First-principles data

When a freestanding sheet of ordered MoS1.5Se0.5 (fixed Sn2S3Se cell) is calculated with GGA-PBE (remark: doubtful), the near-Fermi-level density of states (DOS, window half-width ≈ 0.2 eV) is 0.622 states/eV per atom. When Mn4WVTi2 (R-3m) is calculated with revPBE, the magnetic moment is 0.07 Bohr magnetons per atom. When NbTa2N3 (Amm2) is calculated with GGA-PBEsol, the lattice parameter a is 2.867 angstrom, the b is 2.928 angstrom, the cell parameter along the c axis is 15.21 angstrom, the crystallographic density D_x is 12.92 g/cm3 and the ⟨d_NN⟩ is 2.209 angstrom. When NiRuSi4 (R-3m) is calculated with GGA-PBE, the near-Fermi-level density of states (DOS, window half-width ≈ 0.2 eV) is 0.350 states/eV per atom. When ordered Si0.5Ge0.5 (Imm2) is calculated with Tersoff (force field), the wavenumber of the lowest-lying optical phonon at the Brillouin zone centre (negative if imaginary) is 154.1 cm-1. We ran LDA on CuCo (P-6m2) and found that its calculated band gap E_g is 0.00 eV. When PbSi5Ge6 (C2) is calculated with GGA-PBE, the m_h* (harmonic average over directions) is 0.103 mₑ. We ran GGA-PBE on GeGaSbS4 (I-4m2) (remark: without LO-TO splitting) and found that its highest Γ-point phonon frequency is 240 cm-1. Experimentally, Ni3Fe (Pm-3m) has a saturation moment per atom of 1.22 μB (single crystal, 300 K, atomically ordered, volume magnetization). When awaruite (Ni3Fe) is calculated with GGA-PBE, the magnetic moment is 1.21 Bohr magnetons per atom. We ran GGA-PBEsol on NaReO4 (I41/a) (+3.6% biaxial strain in the (001) plane, other dimensions held) and found that its E(ε) − E(0) is 4.683 meV per atom and its average of the two in-plane principal stresses (tension taken as positive) is 1.660 GPa. We ran GGA-PBE on ordered In0.5Al0.5Sb (R3m) (applied [11-20]–[0001] shear of +6.75%) and found that its wavenumber of the lowest-lying optical phonon at the Brillouin zone centre (negative if imaginary) is 38.35 cm-1. We ran GGA-PBEsol on Nb3Sc (P2/m) and found that its crystallographic density D_x is 7.326 g/cm3, its ⟨d_NN⟩ is 2.811 angstrom, its lattice parameter a is 2.844 angstrom, its b is 4.654 angstrom, its cell parameter along the c axis is 5.618 angstrom and its β (conventional cell) is 99.34 degrees. When Ni2CoB3 (Amm2) (biaxial ε_∥ = +1%, (001) plane) is calculated with GGA-PBE, the near-Fermi-level density of states (DOS, window half-width ≈ 0.4 eV) is 0.413 states/eV per atom, the E(ε) − E(0) is 2.226 meV per atom and the average of the two in-plane principal stresses (tension taken as positive) is 4.333 GPa. When unstrained NbKO3 (Amm2) is measured, the density is 4.64 g/cm³ (298 K). When unstrained NbKO3 (tetragonal, P4mm) is measured, a = 3.997, c = 4.063 Å. When NbKO3 (P4mm) (-1% uniaxial strain parallel to [100]) is calculated with GGA-PBEsol, the cell parameter along the c axis is 4.081 angstrom, the crystallographic density D_x is 4.691 g/cm3, the ⟨d_NN⟩ is 2.088 angstrom, the shortest K–X distance (X in the first shell) is 2.762 angstrom, the longest center-to-vertex distance in the K coordination polyhedron is 2.936 angstrom and the average transverse strain is 0.317 %. Experiment gives Ag2Te (monoclinic beta phase, P21/c) a = 8.162, b = 4.467, c = 8.973 Å (P21/c setting, on the paper's own axes). Experiment gives unstrained Ag2Te (P21/c) a density of 8.32 g/cm³. When beta-Ag2Te (biaxial ε_∥ = +0.8%, (010) plane) is calculated with r²SCAN, the lattice parameter a is 8.059 angstrom, the b is 4.459 angstrom, the cell parameter along the c axis is 9.125 angstrom, the crystallographic density D_x is 8.189 g/cm3, the ⟨d_NN⟩ is 2.882 angstrom and the shortest Te–X distance (X in the first shell) is 2.886 angstrom. We ran GFN1-xTB (tight binding) on Ge5Si9 (C2) (+1.6% biaxial strain in the (001) plane) and found that its E(ε) − E(0) is 4.969 meV per atom and its average of the two in-plane principal stresses (tension taken as positive) is 2.137 GPa. When TaMo3S7Te (Cm) (-1.5% biaxial strain in the (100) plane, other dimensions held) is calculated with vdW-DF-cx, the E(ε) − E(0) is 6.664 meV per atom and the average of the two in-plane principal stresses (tension taken as positive) is -3.824 GPa. We ran PBE+D3 on SrSbP (P4/nmm) (+2.4% biaxial strain in the (001) plane, other dimensions held) (remark: doubtful: the k-mesh, or the interpolation on it, may be too coarse) and found that its near-Fermi-level density of states (DOS, window half-width ≈ 0.2 eV) is 0.117 states/eV per atom. When W3Ta3PtAg (Pmmm) is calculated with rev-vdW-DF2, the near-Fermi-level density of states (DOS, window half-width ≈ 0.2 eV) is 0.813 states/eV per atom. When TaHfC2 (P4/mmm) (at p = 10 GPa) is calculated with GGA-PBEsol, the calculated band gap E_g is 0.00 eV. We ran GGA-PBEsol on Cu2Ni (Fm-3m) and found that its bulk modulus is 136 GPa. We ran GGA-PBE on CuCoSi2 (Pmc21) (biaxially strained by +2% in the (001) plane, cell otherwise fixed) and found that its calculated band gap E_g is 0.00 eV. We ran GFN1-xTB (tight binding) on 3R-MoSSe (uniaxial ε_[11-20] = +3%, ε_⊥ = 0) and found that its wavenumber of the lowest-lying optical phonon at the Brillouin zone centre (negative if imaginary) is 161.0 cm-1. We ran PET-OMat-S (machine-learned potential) on Sn5SiGe6 (P31m) (biaxial ε_∥ = +1%, (0001) plane) and found that its E(ε) − E(0) is 2.114 meV per atom and its average of the two in-plane principal stresses (tension taken as positive) is 1.157 GPa.